Simulation summary

CdGa3InMgO8 [R3m]
functional: PBE+D3
calculated largest energy gap near the Fermi level: 1.969 eV
calculated HOMO-LUMO energy gap ΔEHL: 1.969 eV

δ-GaSe [P63mc], sheet, 3 layers
functional: PBE0@PBE
ionisation energy: 6.01 eV
experiment: GaSe (P-6m2): ionisation energy 5.4 eV (ultraviolet photoemission in ultrahigh vacuum)

GeSi5N8 [I-4], Al substituting for Si (site 2 of 2), 1 in 10
functional: revPBE
M_tot per cell: 1 μB
highest spin moment of any atom: 0.101 μB

CsRb, (010) film, about 13 Å thick (on the ordered crystal's own axes)
functional: PW91
calculated energy gap: 0.00 eV

CdHf (110) surface [P4/nmm], 4.3 Å thick film
functional: PBE
calculated energy gap: 0.00 eV

In3PAsSb [Cm], (010) surface, 4.4 Å film
functional: r²SCAN
average nearest-neighbor distance ⟨dNN⟩: 2.569 Å
slab thickness between the outermost nuclei: 3.293 Å
min. internuclear distance: 2.491 Å

Bi4IKO6 [P6/mmm]
functional: RPBE
hole effective mass (harmonic mean over directions): 1.535 m₀

zirconium triselenide (ZrSe3) [P2_1/m], two-dimensional structure, layer number N = 1
functional: PBE
calculated Eg (direct): 0.523 eV

Mn2SeTe [Cm], neutral Se vacancy, 32-atom cell
functional: PBE
average outward relaxation of the first-neighbor shell around the defect: -0.428 Å
largest displacement of a host atom: 0.563 Å

PtCuSn2 [P-3m1]
functional: PET-MAD-S 1.6 (machine-learned potential)
atomic volume: 19.7 Å³ per atom

Pt2Sn3 (0001) surface [P6_3/mmc], 6.5 Å thick film
functional: r²SCAN
specific surface energy: 0.83 J/m^2

wurtzite InSb [P63mc]
functional: MACE-MPA-0+D3(BJ) (machine-learned potential)
ΔHf: -0.04 eV per atom
experiment: InSb (F-43m): formation enthalpy -31 kJ/mol (298 K, thermochemical tables)